{"compound": "Pb4SnSe4Te", "space_group": "Cm", "method": "HSE06@PBE", "theoretical max. energy gap near EF [eV]": 0.420, "theoretical E_LUMO − E_HOMO [eV]": 0.420, "observed": "Pb4SnSe4Te (alloy, Fm-3m): band gap = 0.14 eV (300 K, handbook value)"}
{"compound": "WMoN2", "space_group": "Pnnm", "system": "(100) surface, 9.8 Å film", "method": "PBE+rVV10L", "mean density of states in a window of roughly ±0.2 eV centred on EF [states/eV per atom]": 0.466}